Simulation summary

HSE06 predicts that Ti3Si4C7 [R3m] has a calculated minimum direct energy gap of 1.981 eV and a harmonic average of the effective mass of holes over crystal directions of 0.722 m₀.
r²SCAN+D3(BJ) gives solid hydrogen peroxide (HO) [P41212] (at 6 GPa) a calculated minimum direct energy gap of 5.528 eV.
r²SCAN0 predicts that Na2LaBiS4 [P2/m] has a calculated minimum direct energy gap of 3.737 eV.
HISS predicts that Fr5CuO2Te [P4/mmm] (-3% biaxial strain in (110), no Poisson relaxation) has a calculated minimum direct energy gap of 2.032 eV.
PBEsol predicts that ZnC4H4O4 [C2] has a calculated minimum direct energy gap of 5.173 eV.
PBE0 gives TaRhSn [F-43m] a calculated minimum direct energy gap of 2.795 eV.
LDA predicts that NaSe [P-1] (in the unit cell of NaS) has a calculated minimum direct energy gap of 1.056 eV.
DD-RSH-CAM predicts that Pb2TeBr2 [R-3m] has a calculated minimum direct energy gap of 2.497 eV.
As measured, unstrained LiZnN (F-43m) has a band gap of 1.91 eV (at an unstated temperature). PBEsol gives half-Heusler LiZnN (uniaxial strain ε = +0.5% along [111]) a calculated minimum direct energy gap of 0.664 eV.
HSE06+D3 predicts that HgPtCl6 [C2/m] (+3% axial strain along [001] at fixed cross-section) has a calculated minimum direct energy gap of 2.568 eV, a strain energy Es of 2.312 meV atom⁻¹ and an axial stress under uniaxial loading (tensile positive) of 1.034 GPa.
N12-SX gives MgHfSe3 [R-3] a calculated minimum direct energy gap of 2.611 eV.
HSE06 predicts that BaZrF6 [Cmme] has a calculated minimum direct energy gap of 8.780 eV.